Computed values

Zn₂HfO₄ (C2/m, monoclinic)
functional: DD-PBE0
computed E_gap: 5.16 eV

PtAgCu₈Al₂ (P1, triclinic), In_{Ag} center, substitution level 1/4
functional: r²SCAN
density of states N(E) averaged over approximately EF ± 0.4 eV: 0.284 states/eV per atom

CsNaPbF₆ (P312, trigonal)
functional: SevenNet-0 (machine-learned potential)
bulk modulus: 16 GPa

HfZrMo2Si2 (Pmn21)
functional: GGA-PBEsol
volume: 16.3 Å³ per atom

RuNiCuAl₂ (I4mm, tetragonal), (110)-oriented surface, 8.4 Å thin film
functional: GGA-PBEsol
electron work function: 4.86 eV

RuPd₇ (Fm-3m, cubic), Mn_{Ru} center, substitution level 1/4
functional: HISS
spin polarization ratio near the Fermi energy: -72.66 %
largest local spin magnetic moment μ_spin: 4.719 μB

Hf₆VSb₂ (P31m, trigonal), v_{Hf}⁰ center (14-fold site), 27-atom cell, chemical potentials of the pure elements
functional: optB88-vdW
remark: doubtful: it includes the strain energy of another functional's geometry
formation energy E_f: 0.94 eV

MgRuO₄ (P2₁/c, monoclinic), (001)-oriented surface, 7.5 Å thin film
functional: WC
density of states N(E) averaged over approximately EF ± 0.2 eV: 0.844 states/eV per atom

ScInAl₂N₄ (C2/m, monoclinic), (010)-oriented surface, 4.6 Å thin film
functional: HSE
remark: doubtful: the run may have ended in a false, metastable or unconverged electronic or spin state
electron work function: 4.32 eV

ordered Ge₂.₅Si₁.₅C (Imm2, orthorhombic)
functional: r²SCAN
volume: 17.0 Å³ per atom

Sr2Ca2Bi2S (I4/mmm), (100) surface, 5.2 Å film
functional: WC
VBM depth below vacuum: 3.09 eV

ZrTi₃Ni₄Ge₄ (P-43m, cubic)
functional: PBE0
aggregate shear-wave velocity VS: 3.691 km/s
ΘD (elastic): 493.2 K

Ca2Rh3Al (R-3m), neutral Al vacancy, 24-atom cell, from the pure elements
functional: SOGGA
remark: doubtful: it includes the strain energy of another functional's geometry
formation energy E_f: 3.48 eV

K₄MgCdSn₂ (P-6m2, hexagonal)
functional: PET-MAD-S 1.6 (machine-learned potential)
enthalpy of formation: -0.24 eV atom⁻¹

CdIn₂SiAs₄ (I-42m, tetragonal)
functional: GW (G0W0@r2SCAN)
computed E_gap: 0.92 eV

La3AlO (Pm-3m)
functional: BEEF-vdW
density of states N(E) averaged over approximately EF ± 0.4 eV: 0.812 states/eV per atom

ScInTe₂ (R3m, rhombohedral), Hᵢ⁰ center, 28-atom cell, chemical potentials of the pure elements
functional: MACE-MPA-0 (machine-learned potential)
formation energy E_f: 0.45 eV

CdHgTe2 (Pnma)
functional: GGA-PBEsol
volume: 40.4 Å³ per atom

Mg₂RhAu (P4/mmm, tetragonal)
functional: optB88-vdW
density of states N(E) averaged over approximately EF ± 0.4 eV: 0.289 states/eV per atom

ZrS₂I₂ (P-1, triclinic), 2D slab, 1 layer thick
functional: r2SCAN+D3(BJ)
cleavage energy Ecl: 0.21 J/m^2

V₂Ru₂Ga (Cmcm, orthorhombic), (001)-oriented surface, 8.3 Å thin film
functional: r²SCAN
average nearest-neighbor distance: 2.500 Å
film thickness t from the outermost nuclear positions: 6.310 Å
shortest nearest-neighbor distance: 2.446 Å

Fe₄PdNi₅ (Pmmm, orthorhombic)
functional: GGA-PBEsol
volume: 11.2 Å³ per atom

Cs₂AsF₅ (I4mm, tetragonal)
functional: MS-PBEl
remark: doubtful: it includes the strain energy of another functional's geometry
enthalpy of formation: -2.41 eV atom⁻¹

HfSc7As4 (I-42m)
functional: GGA-PBEsol
ΘD (elastic): 398.4 K

Ti₃Ni₅ (P4/mmm, tetragonal), (110)-oriented surface, 8.7 Å thin film
functional: r2SCAN+rVV10
density of states N(E) averaged over approximately EF ± 0.2 eV: 0.767 states/eV per atom

KAgF₅, slab cut parallel to the (100) plane, thickness ≈ 13 Å, indices referred to the ordered cell, Br substituted for the outermost F
functional: LDA
computed E_gap: 0.00 eV

CaO₄Cl₂ (Ccce, orthorhombic), 2D slab, 1 layer thick
functional: HISS
computed min. direct gap: 5.781 eV
reciprocal of the direction-averaged inverse hole effective mass: 4.351 m_e

Ni₃Sb (Pm-3m, cubic)
functional: GGA-PBEsol
volume: 12.5 Å³ per atom
measured: Ni3Sb (Pmmn): volume 13.02 Å³/atom (diffraction)

Rb₂ZrF₆ (rubidium hexafluorozirconate) (P-3m1, trigonal), O_{F} center, substitution level 1/18
functional: HSE
a-axis length: 6.239 Å
c: 4.896 Å
average nearest-neighbor distance at the doped site: 2.103 Å
change in average atomic volume: 1.035 %

AuAg₃ (C2/m, monoclinic), V_{Au}⁰ center, silver-rich, 36 atoms/cell
functional: GGA-PBEsol
formation energy E_f: 0.98 eV

LaPt₄Ni (P6/mmm, hexagonal)
functional: LAK
density of states N(E) averaged over approximately EF ± 0.4 eV: 0.697 states/eV per atom

HfZrN (P3m1, trigonal), (11-20)-oriented surface, 11.3 Å thin film
functional: r2SCAN+SOC
electron work function: 3.09 eV